{"formula": "Mg3Hg5S6Se2", "sg": "P3m1", "xc": "DFT (PBEsol)", "average volume per atom [Å3/atom]": 25.2}
{"formula": "SnHg2GeAs4", "sg": "#121", "xc": "DFT-LDA", "average volume per atom [Å3/atom]": 26.0}
{"formula": "AlCu", "sg": "#62", "xc": "DFT-LDA", "average volume per atom [Å3/atom]": 13.4, "measured": "AlCu (C2/m): volume 14.03 Å³/atom (diffraction)"}
{"formula": "Cd2STe", "sg": "Pmn21", "case": "at 1.5 GPa", "xc": "Stillinger-Weber (force field)", "average volume per atom [Å3/atom]": 28.3}
{"formula": "NiPdP", "sg": "#189", "xc": "r2SCAN meta-GGA", "average volume per atom [Å3/atom]": 12.5}
{"formula": "Hf2PbSrO6", "sg": "#44", "xc": "r2SCAN meta-GGA", "average volume per atom [Å3/atom]": 13.8}
{"formula": "Al4InP4As", "sg": "#160", "xc": "MS2", "average volume per atom [Å3/atom]": 21.9}
{"formula": "GaAgSeTe", "sg": "#9", "xc": "optB88-vdW", "average volume per atom [Å3/atom]": 28.3}
{"formula": "Cd4BeSe3Te2", "sg": "#44", "case": "at 1 GPa", "xc": "r2SCAN meta-GGA", "average volume per atom [Å3/atom]": 28.1}
{"formula": "Al2CuZnPd4", "sg": "#65", "xc": "HSE06 hybrid DFT", "average volume per atom [Å3/atom]": 13.9}
{"formula": "IrSe2", "sg": "#136", "xc": "PET-MAD-S 1.6 (machine-learned potential)", "average volume per atom [Å3/atom]": 20.5, "measured": "IrSe2 (Pnma): volume 19.35 Å³/atom (diffraction)"}
{"formula": "Pd2Zn3", "sg": "P-3m1", "xc": "optB88-vdW", "average volume per atom [Å3/atom]": 16.7}
{"formula": "LaRu2SiAs", "sg": "I4mm", "case": "+1% biaxial strain in the (001) plane", "xc": "PET-MAD-S 1.6 (machine-learned potential)", "average volume per atom [Å3/atom]": 18.3}
{"formula": "CaAgAl4", "sg": "F-43m", "xc": "PET-OMAD-S (machine-learned potential)", "average volume per atom [Å3/atom]": 19.3}
{"formula": "Al2Ga2PbBaSe8", "sg": "#89", "xc": "r2SCAN+rVV10", "average volume per atom [Å3/atom]": 27.2}
{"formula": "solid hydrogen peroxide (HO)", "sg": "P41212", "case": "+2.4% biaxial strain in the (110) plane", "xc": "DFT-LDA", "average volume per atom [Å3/atom]": 6.5, "measured": "unstrained HO (P41212): volume 8.24 Å³/atom (diffraction)"}
{"formula": "In3CuLa4", "sg": "#25", "xc": "vdW-DF3-opt1", "average volume per atom [Å3/atom]": 29.7}
{"formula": "PdRb2F3Cl", "sg": "#38", "xc": "DFT (PBEsol)", "average volume per atom [Å3/atom]": 22.2}
{"formula": "In2GaAlP4", "sg": "R3m", "xc": "r2SCAN+SOC", "average volume per atom [Å3/atom]": 23.0}
{"formula": "Zr2Si3C5", "sg": "#119", "xc": "MACE-MPA-0 (machine-learned potential)", "average volume per atom [Å3/atom]": 12.6}
{"formula": "2H-WS2", "sg": "P63/mmc", "case": "at 4 GPa", "xc": "r2SCAN+D3(BJ)", "average volume per atom [Å3/atom]": 16.9, "measured": "WS2 (P63/mmc) at ambient pressure: volume 17.68 Å³/atom (diffraction)"}
{"formula": "SnPb2STe2", "sg": "#164", "xc": "r2SCAN meta-GGA", "average volume per atom [Å3/atom]": 31.1}
{"formula": "MgSe2", "sg": "#12", "xc": "DFT (PBEsol)", "average volume per atom [Å3/atom]": 24.2}
{"formula": "Ir2O3", "sg": "R-3c", "xc": "DFT (PBEsol)", "average volume per atom [Å3/atom]": 10.8}